DFT results

PtPb₃Se₃Te in P4/mmm by RPBE → formation enthalpy -0.2 eV atom⁻¹
Fe₃RhN in Pm-3m by GGA-PBE (remark: doubtful) → formation enthalpy -0.1 eV atom⁻¹
GaBAsSb in R3m by GGA-PBEsol → hole eff. mass (directional harmonic avg.) 0.148 m_e
V2O5 in I4/mmm, at 1.5 GPa by rSCAN → theoretical bandgap 0.0 eV [experimental value: V2O5 (Pmmn) at ambient pressure: optical gap 2.31 eV (powder, diffuse reflectance)]
HfSnO₄ in Cmmm by GGA-PBE → hole eff. mass (directional harmonic avg.) 1.760 m_e
SnHfS4 in P3m1, on the lattice of SnPtS4 by GLLB-SC → conduction-band effective mass 0.58 m_e
W4Se5S3 in Cm by GFN1-xTB (tight binding) → theoretical bandgap 1.5 eV
TaNbRu₂ in P4mm, under biaxial strain of +4.5% in the (110) plane, other dimensions fixed by r²SCAN → D(E) averaged from about 0.4 eV below to about 0.4 eV above E_F 0.719 states/eV per atom, energy difference ΔE with respect to the unstrained lattice 92.93 meV per atom, direction-averaged in-plane stress σ_ip (positive for tension) 18.74 GPa
BaSr₂Ru₃O₉ in Cmmm by GGA-PBE → unit cell dimension a 5.638 Å, length of lattice vector b 16.91 Å, cell parameter along the c axis 4.003 Å, crystal density 6.613 g/cm³, mean nearest-neighbor separation 2.146 Å
Cu11Ni in P-6m2 by GGA-PBEsol → theoretical bandgap 0.0 eV
iron selenide, atomically thin sheet, biaxial in-plane strain ε = +0.8% by GGA-PBE (remark: doubtful) → vacuum work function 4.4 eV
Ag2CuSn in Pmm2, -2% biaxial strain in the (001) plane by GGA-PBE → longest Cu–X distance (X = first-shell neighbor) 3.043 Å, out-of-plane strain ε_⊥ for the (001) orientation 2.688 %
ZrGeO4 in R-3m, +3.6% shear strain between [1-100] and [0001] by r²SCAN → theoretical minimum direct band gap 5.136 eV
Co₂RhNiP₂ in P-62m, external pressure of 10 GPa by GGA-PBE → change in cell volume -4.435 %
Ta₃NbC₄ in Fmmm by GGA-PBEsol → cell volume per atom 11 Å³/atom
Zn5S4Te in I-4m2 by GGA-PBEsol → conduction-band effective mass 0.15 m_e
lead zirconate in Amm2, ε_biax = -0.8% in the (010) plane by GGA-PBEsol → hole eff. mass (directional harmonic avg.) 0.555 m_e, energy difference ΔE with respect to the unstrained lattice 1.462 meV per atom, direction-averaged in-plane stress σ_ip (positive for tension) -1.786 GPa
WGeSi in I4mm, ε_biax = +2% in the (001) plane by PET-OMat-S (machine-learned potential) → cell volume per atom 15 Å³/atom
pyrite-type RuS2 in Pa-3 by GGA-PBEsol → theoretical minimum direct band gap 0.747 eV [experimental value: smallest direct gap 1.85 eV]
tetragonal perovskite barium titanate by LDA → mean high-frequency relative permittivity 6.290, orientationally averaged refractive index in the long-wavelength limit 2.508, birefringence Δn (n_e − n_o) -0.135 [experimental value: electronic permittivity 5.8 (square of refractive index), refractive index 2.4 (average index), size of the birefringence 0.056 (single crystal, at 546 nm, 298 K)]
Hf₂ZrTiO₈ in Pm, ε_biax = +4.5% in the (010) plane by GGA-PBE → hole eff. mass (directional harmonic avg.) 1.246 m_e
hafnium silicon telluride in P4/nmm, [110] axis strained uniaxially by -1.5% by PBE+D3(BJ) → cell volume per atom 21 Å³/atom [experimental value: unstrained HfSiTe (P4/nmm): volume 21.84 Å³/atom (diffraction)]
LiRu₃Si₂ in P6/mmm by GGA-PBEsol → crystal density 6.584 g/cm³, mean nearest-neighbor separation 2.529 Å, unit cell dimension a 5.364 Å, cell parameter along the c axis 3.707 Å, average Li-site bond length (20 nearest neighbors) 3.256 Å
YPdIn in F-43m by LDA → D(E) averaged from about 0.2 eV below to about 0.2 eV above E_F 1.452 states/eV per atom, mean magnitude of the group velocity on the Fermi surface 2.538 10⁵ m/s